According to LDA (VWN), InSbSeTe₂ (R3m) (remark: doubtful: the gap is so narrow that the bands may be crossed or inverted) has a calculated energy gap of 0.10 eV.

At the WC level, Pd₃Au₄ (Immm) shows an electronic density of states near the Fermi level (within about 0.2 eV) of 0.447 states/eV per atom.

According to SevenNet-l3i5 (machine-learned potential), Ta₂CoAg (Pmm2) has a lowest q = 0 optical phonon frequency ν_opt (minus sign if imaginary) of -29.78 1/cm.

According to DFT (PBEsol), Sn₂Te (P6₃/mmc) has a modulus of rigidity (Hill average) of 12.58 GPa, an aggregate Young's modulus Y (VRH) of 34.78 GPa, a second-order elastic constant C11 of 53.47 GPa, a second-order elastic constant C12 of 43.43 GPa, a second-order elastic constant C13 of 46.80 GPa and a second-order elastic constant C33 of 71.15 GPa.

At the HSE06+D3 level, Kr (Fm-3m) (at 4 GPa) shows a calculated energy gap of 9.01 eV. In experiments on Kr (solid, Fm-3m) at ambient pressure, the band gap is 11.61 eV.

At the PET-OMAD-S (machine-learned potential) level, GeSi₅N₈ (F4̄3m) shows a formation energy of -1.03 eV per atom.

At the DFT-LDA level, B₂ClBr₅ (Pm) (remark: doubtful) shows a harmonic average of the effective mass of holes over crystal directions of 2.892 m0.

At the PET-OMat-S (machine-learned potential) level, Cd2RhAl3 (R-3m) (at 10 GPa) shows a bulk modulus B0 of 138 GPa.

According to DFT-LDA, CdI2-type TiTe₂ ((112̄0) in-plane biaxial strain of -1%) has an electronic density of states near the Fermi level (within about 0.2 eV) of 0.508 states/eV per atom and an average electron speed at the Fermi level of 4.071 10⁵ m/s.

According to DFT (PBEsol), PdTe₂ (P3̄m1) has a volume of 23.7 Å³ per atom. Experimentally, it has a volume of 23.90 Å³/atom (113 K, diffraction).

According to PET-MAD-S 1.6+D3(BJ) (machine-learned potential), Hg₂SnSiP₄ (C2) has a volume of 22.8 Å³ per atom.

At the PBEsol+DMFT level, HfNiC₂ (P4/nmm) shows a calculated energy gap of 0.00 eV.